ZB indium monophosphide, (111) in-plane biaxial strain of +1.5% | GFN1-xTB (tight binding) | average volume per atom 27.1 Å³/atom [observed: unstrained InP (F-43m): volume = 25.41 Å³/atom (diffraction)]
NbZn2 [Fd-3m] | r2SCAN | lowest q = 0 optical phonon frequency ν_opt (minus sign if imaginary) 106.8 cm-1 | λ_ep 0.281 | mean free path l_e of conduction electrons at room temperature 7.982 nm